Calculated properties

compound, symmetry, case, theory, remark, result, observed
Al8As7Sb, #5, -, GFN1-xTB (tight binding), -, bulk modulus B 68 GPa, -
BiVN2F2, #65, -, MACE-MPA-0 (machine-learned potential), -, cell volume per atom 14.6 Å³/atom, -
Pt4SeS7, #156, "nanosheet, 1 ML", r2SCAN+D3(BJ), doubtful, ionisation energy 6.60 eV, -
W3S4Se2, #8, -, r2SCAN+D3(BJ), -, formation enthalpy -0.85 eV per atom, -
P2O5, #43, "neutral oxygen-site vacancy (site 2 of 3), 42-atom cell, P-rich growth conditions", PBEsol, -, energy of formation 1.54 eV, -
ScGaBiAlO6, #146, -, PBE, -, harmonic mean of the directional hole effective masses 1.879 m0; G_Hill 70.77 GPa; VRH Young's modulus 182.4 GPa; elastic stiffness constant C11 287.9 GPa; elastic stiffness constant C12 136.5 GPa; elastic stiffness constant C13 70.34 GPa, -
filled skutterudite LaFe4P12, -, "neutral iron-site vacancy, calculated in a cell of 34 atoms", rev-vdW-DF2, -, "near-Fermi-level density of states (DOS, window half-width ≈ 0.4 eV) 0.223 states/eV per atom", -
As2SSeBrCl, #6, -, PBE+D3(BJ), -, mixing enthalpy with respect to P21/m As2SSeBr2 and P21/m As2SSeCl2 1.742 meV per atom, -
Sb2Te3, #166, "nanosheet, 1 ML", HSE06+D3(BJ), -, calculated E_gap 1.02 eV, "bulk Sb2Te3 (rhombohedral, R-3m): band gap = 0.3 eV"
beta-Ge3N4, -, "(0001)-oriented surface, 6.2 Å thick film", LDA, -, electron affinity χ 5.35 eV, -
β-cristobalite SiO2, #122, -, rigid-ion Morse (force field), doubtful, cell volume per atom 17.0 Å³/atom, SiO2 (P3221): volume = 12.56 Å³/atom (diffraction)
TaW3Mo, #42, -, EAM (force field), -, lowest q = 0 optical phonon frequency ν_opt (minus sign if imaginary) 69.37 1/cm, -
Mo3S5Se, #8, "nanosheet, 1 ML", PBE+D3(BJ), -, formation enthalpy -0.86 eV per atom, -
Sn4SSe7, #6, "nanosheet, 2 monolayers", PBE+D3, doubtful, electron affinity χ 5.39 eV, -
TiPt2Te2Se4, -, sheet, PET-OMat-S (machine-learned potential), -, formation enthalpy -0.55 eV per atom, -
LaSbTe, P4/nmm, "(101) surface, 7.9 Å film", LDA, -, calculated Eg^dir 0.341 eV, -
WTe2, -, "iodine at the tellurium position in a sheet, sublattice concentration 1/24", SevenNet-l3i5 (machine-learned potential), -, substitutional energy 0.05 eV, -
Al4As3Sb, Cm, "neutral H interstitial, under +1.2% of biaxial strain in the (10-10) plane (on the ordered crystal's own axes), 32-atom cell", PBEsol, -, displacement d_max of the most displaced host atom 0.325 Å, -
4H-ZnS, P63mc, "Cd substituting for Zn (site 1 of 2), 1 in 16", PBE, -, substitutional energy 0.50 eV, -
Pt2Mo-type VNi2, -, "(100)-oriented surface, 7.5 Å thick film", PBEsol, -, surface energy per unit area 3.00 J/m^2, -
InAlPAs, R3m, "(11-20) surface, 8.2 Å film", revPBE, -, ionisation energy 5.24 eV, -
In2AlGaTe4, #156, -, rSCAN, -, effective mass of electrons 0.29 m0, -
Hf3TiTe8, #10, -, LDA, "doubtful: the average over energy may be far from the value at the Fermi level itself, and can even change the other way", "near-Fermi-level density of states (DOS, window half-width ≈ 0.4 eV) 0.351 states/eV per atom", -
MoSSe, -, nanosheet, PBE, doubtful, ionisation energy 5.28 eV, -
NiCuZn2, #47, "(110)-oriented surface, 8.4 Å thick film", vdW-DF-C09, doubtful: it includes the strain energy of another functional's geometry, surface energy per unit area 2.05 J/m^2, -
AuIn4, #68, -, RPBE, doubtful: it includes the strain energy of another functional's geometry, formation enthalpy -0.07 eV per atom, -
HfZr2CN2, Imm2, "(010) surface, 9.2 Å film", LDA, doubtful: it includes the strain energy of another functional's geometry, surface energy per unit area 1.93 J/m^2, -
HfNbCN, #160, "neutral nitrogen-site vacancy, calculated in a cell of 28 atoms", r2SCAN, -, average outward displacement of the defect's nearest neighbors 0.057 Å; displacement d_max of the most displaced host atom 0.078 Å, -
FeNiGeSi, P21, -, PBE+rVV10L, -, calculated E_gap 0.00 eV, -
WMoO6, #26, "nanosheet, 1 ML", rev-vdW-DF2, doubtful, electron affinity χ 7.84 eV, -
MgHf2O5, #63, -, r2SCAN, -, cell volume per atom 13.1 Å³/atom, -
GeSiO4, #20, -, SevenNet-0+D3(BJ) (machine-learned potential), -, formation enthalpy -2.26 eV per atom, -